[PBE] Re3B (Cmcm), under uniaxial strain of +1% in the [010] direction: mean atomic volume = 12.6 Å3/atom [experiment: unstrained Re3B (Cmcm): volume = 12.21 Å³/atom (diffraction)]
[r2SCAN+D3(BJ)-ATM] V2Mo2O11 (R-3m) (remark: doubtful: it includes the strain energy of another functional's geometry): formation energy from the elements = -2.15 eV atom⁻¹
[MACE-MPA-0 (machine-learned potential)] ScAlBN3 (P3m1): softest optical mode frequency at q = 0 (negative if unstable) = 57.43 cm⁻¹
[PET-OMat-S (machine-learned potential)] InGa4As5 (R3m) (remark: without LO-TO splitting): highest phonon wavenumber at q = 0 (without LO–TO splitting) = 255 cm⁻¹
[r2SCAN] NiCu2Al6 (P-3m1) (remark: doubtful: it includes the strain energy of another functional's geometry): formation energy from the elements = -0.30 eV atom⁻¹
[PBE+U] Na2V3O8 (P4bm): net spin moment = 0.08 μB/atom
[r2SCAN] SrGa2Se4 (Cccm), biaxially strained by -1.2% in the (010) plane (remark: doubtful): hole effective mass (harmonic mean over directions) = 0.724 mₑ
[PBEsol] B-Nb2O5 (C2/c), +2% uniaxial strain along [010], other dimensions held: hole effective mass (harmonic mean over directions) = 2.660 mₑ
[GFN1-xTB (tight binding)] BN (F-43m), biaxially strained by +2% in the (001) plane: softest optical mode frequency at q = 0 (negative if unstable) = 966.1 cm⁻¹
[rigid-ion Morse (force field)] BaCaTi2O6 (R3m) (remark: doubtful): K_0 = 168 GPa
[PBE+D3] CuGaO2 (P3m1), at 6 GPa: mean Fermi velocity ⟨v_F⟩ = 1.054 10⁵ m/s
[r2SCAN] pyrite-type NiAs2 (Pa-3) (remark: without LO-TO splitting): highest phonon wavenumber at q = 0 (without LO–TO splitting) = 275 cm⁻¹
[MACE-MPA-0 (machine-learned potential)] Ge5Si (P3m1), +2.25% biaxial strain in the (11-20) plane (remark: without LO-TO splitting): highest phonon wavenumber at q = 0 (without LO–TO splitting) = 326 cm⁻¹
[PBE] Na3SbSeS3 (R3m), -1.5% biaxial strain in the (0001) plane (remark: doubtful): electron effective mass m* = 0.81 mₑ
[PBEsol] ScTaPd6 (P4/mmm), under uniaxial strain of -1.5% in the [110] direction: cell length a = 3.895 angstrom, unit cell dimension c = 7.916 angstrom, ρ_calc = 11.96 g/cm³, mean nearest-neighbour (NN) spacing = 2.731 angstrom, shortest bond length from Ta to its first coordination sphere = 2.731 angstrom, d_max from Ta to its first coordination shell = 2.777 angstrom
[PBE] CuGaW2O8 (P2), +1.5% (010) biaxial strain, out-of-plane dimension fixed (remark: doubtful): hole effective mass (harmonic mean over directions) = 3.483 mₑ